RbLaSe2 [P-3m1] by GW (G0W0@HSE06) → computed band gap 3.74 eV
MgScZr2C [P4/mmm, no. 123] by r²SCAN → computed band gap 0.00 eV
Ba2ZrSnO6 [Fm-3m, no. 225] by mBJ → computed band gap 5.01 eV; vs lab value: BaZr0.5Sn0.5O3 (alloy, Pm-3m): band gap = 4.2 eV (UV-vis diffuse reflectance at room temperature)
GaPbS [R-3m] by optB88-vdW → computed band gap 0.00 eV